1. hafnium titanium carbide Hf2Ti2C (P-3m1): MACE-MPA-0 (machine-learned potential) (remark: without LO-TO splitting) maximum zone-center phonon frequency (no LO-TO splitting) 458 cm^-1
2. Ta5Mo3 (Im-3m): GGA-PBEsol (remark: without LO-TO splitting) maximum zone-center phonon frequency (no LO-TO splitting) 223 cm^-1
3. intermetallic Mg2LaZn2 (I4/mmm), -2% (110) biaxial strain: HSE (remark: without LO-TO splitting) maximum zone-center phonon frequency (no LO-TO splitting) 279 cm^-1
4. cadmium mercury telluride CdHg5Te6 (P3m1), +1.6% uniaxial deformation along [0001]: CHGNet 0.3.0 (machine-learned potential) (remark: without LO-TO splitting) maximum zone-center phonon frequency (no LO-TO splitting) 116 cm^-1
5. trigonal Se (P3121), -0.75% uniaxial strain along [1-100]: r2SCAN+D3(BJ) (remark: doubtful: it relaxed to a cell whose proportions differ from the given one's by over 8%; without LO-TO splitting) maximum zone-center phonon frequency (no LO-TO splitting) 234 cm^-1; vs experiment: unstrained Se (chain-structured selenium, P3121): highest zone-centre phonon 236 cm⁻¹ (powder, Raman spectroscopy)
6. CoRhPt4Al6 (I4/mmm): r²SCAN (remark: without LO-TO splitting) maximum zone-center phonon frequency (no LO-TO splitting) 360 cm^-1
7. lithium zinc gallium sulfide LiZn2GaS4 (I-42m): DFT-LDA (remark: without LO-TO splitting) maximum zone-center phonon frequency (no LO-TO splitting) 432 cm^-1
8. Al3Ga2Sb2As3 (Cm), -0.5% biaxial strain in the (001) plane: r²SCAN (remark: without LO-TO splitting) maximum zone-center phonon frequency (no LO-TO splitting) 358 cm^-1
9. beryllium cadmium oxide BeCd2O3 (Imm2), -0.8% (001) biaxial strain: GGA-PBEsol (remark: without LO-TO splitting) maximum zone-center phonon frequency (no LO-TO splitting) 751 cm^-1
10. intermetallic NiAl4 (R-3m): r²SCAN (remark: without LO-TO splitting) maximum zone-center phonon frequency (no LO-TO splitting) 347 cm^-1
11. Ca2PI (R-3m): GGA-PBEsol (remark: without LO-TO splitting) maximum zone-center phonon frequency (no LO-TO splitting) 255 cm^-1
12. rock-salt cadmium(II) sulfide, +1% (110) biaxial strain: HSE (remark: without LO-TO splitting) maximum zone-center phonon frequency (no LO-TO splitting) 128 cm^-1; vs experiment: CdS (F-43m): highest zone-centre phonon 246 cm⁻¹ (film, 4.1 nm, 100 K, in situ resonant Raman)
13. CaS3 (calcium trisulfide) (Aea2): r²SCAN (remark: without LO-TO splitting) maximum zone-center phonon frequency (no LO-TO splitting) 494 cm^-1
14. Hf2Zr2S3Se5 (P3m1), +3% (0001) biaxial strain: r2SCAN+D3(BJ) (remark: without LO-TO splitting) maximum zone-center phonon frequency (no LO-TO splitting) 305 cm^-1
15. Hg2Zn2Se3Te (Pm): r²SCAN (remark: without LO-TO splitting) maximum zone-center phonon frequency (no LO-TO splitting) 205 cm^-1
16. tin carbide Sn7C (Pm), +1.8% shear deformation between [001] and [010]: SevenNet-l3i5 (machine-learned potential) (remark: without LO-TO splitting) maximum zone-center phonon frequency (no LO-TO splitting) 387 cm^-1
17. cesium iridium sulfide CsIrS2 (P63/mmc): r²SCAN (remark: without LO-TO splitting) maximum zone-center phonon frequency (no LO-TO splitting) 343 cm^-1
18. CsCl-type potassium hydride, -1.2% (001) biaxial strain: HSE (remark: without LO-TO splitting) maximum zone-center phonon frequency (no LO-TO splitting) 422 cm^-1
19. lanthanum thallium telluride La2TlTe (Cmcm): HSE (remark: without LO-TO splitting) maximum zone-center phonon frequency (no LO-TO splitting) 147 cm^-1
20. LaIn2O4I (P4/mmm): MACE-MPA-0 (machine-learned potential) (remark: without LO-TO splitting) maximum zone-center phonon frequency (no LO-TO splitting) 496 cm^-1
21. lead cadmium oxide PbCdO2 (Pnma), under 8 GPa pressure: GGA-PBEsol (remark: without LO-TO splitting) maximum zone-center phonon frequency (no LO-TO splitting) 522 cm^-1
22. zinc tin sulfide Zn2SnS4 (I-4): GGA-PBEsol (remark: without LO-TO splitting) maximum zone-center phonon frequency (no LO-TO splitting) 353 cm^-1
23. hafnium cobalt germanide HfCoGe2 (P4/nmm): HSE (remark: without LO-TO splitting) maximum zone-center phonon frequency (no LO-TO splitting) 323 cm^-1
24. BaCaBi2O4I2 (Amm2), +2% (001) biaxial strain: GGA-PBEsol (remark: without LO-TO splitting) maximum zone-center phonon frequency (no LO-TO splitting) 504 cm^-1
25. GaSbO4 (gallium antimonate) (P21/c): MACE-MPA-0 (machine-learned potential) (remark: without LO-TO splitting) maximum zone-center phonon frequency (no LO-TO splitting) 762 cm^-1
26. intermetallic MgYCu2 (Fm-3m): PET-MAD-S 1.6 (machine-learned potential) (remark: without LO-TO splitting) maximum zone-center phonon frequency (no LO-TO splitting) 225 cm^-1
27. GaAl3BAs5 (R3m): GGA-PBEsol (remark: without LO-TO splitting) maximum zone-center phonon frequency (no LO-TO splitting) 623 cm^-1
28. Y3IrPd2Al3 (P-62m): GGA-PBEsol (remark: without LO-TO splitting) maximum zone-center phonon frequency (no LO-TO splitting) 324 cm^-1
29. Ag2CaSiTe4 (I-42m): GGA-PBEsol (remark: without LO-TO splitting) maximum zone-center phonon frequency (no LO-TO splitting) 344 cm^-1
30. tin magnesium selenide SnMgSe2 (P63mc), -0.8% uniaxial deformation along [1-100]: rVV10 (remark: without LO-TO splitting) maximum zone-center phonon frequency (no LO-TO splitting) 294 cm^-1
31. sodium lithium beryllium antimonide NaLiBe2Sb2 (P-3m1): GGA-PBEsol (remark: without LO-TO splitting) maximum zone-center phonon frequency (no LO-TO splitting) 482 cm^-1
32. Bi2OS2 (P4/nmm): rVV10 (remark: without LO-TO splitting) maximum zone-center phonon frequency (no LO-TO splitting) 446 cm^-1